First-principles data

Experimentally, TlCl (Pm-3m) has a zone-centre TO phonon of 63.02 cm⁻¹ (CsCl type). Within r2SCAN+rVV10, TlCl (Pm-3m) (remark: without LO-TO splitting) is found to have a highest optical phonon frequency at Γ of 61 cm^-1. Nd2 O7 Zr2 (Fd$\bar{3}$m) was studied in PBEsol (remark: without LO-TO splitting), where its highest optical phonon frequency at Γ equals 742 cm^-1. When LiCl (Fm-3m) is measured, the highest zone-centre phonon is 201 cm⁻¹ (film, far-infrared transmission). Within vdW-DF2, rock-salt LiCl (remark: without LO-TO splitting) is found to have a highest optical phonon frequency at Γ of 145 cm^-1. In the lab, Ta4AlC3 (P63/mmc) shows a highest zone-centre phonon of 685 cm⁻¹ (α, highest Raman-active mode, E1g, Raman spectroscopy). Within vdW-DF-cx, Ta$_{4}$AlC$_{3}$ MAX phase (remark: without LO-TO splitting) is found to have a highest optical phonon frequency at Γ of 722 cm^-1.